Benchmark for CuFeS2 (P-4m2)

Volume
- calculated, r2SCAN+rVV10: 17.74 Å³/atom
- calculated, PET-OMat-S (machine-learned potential): 17.74 Å³/atom
- calculated, r²SCAN: 17.97 Å³/atom
- expt.: 18.03 Å³/atom (diffraction)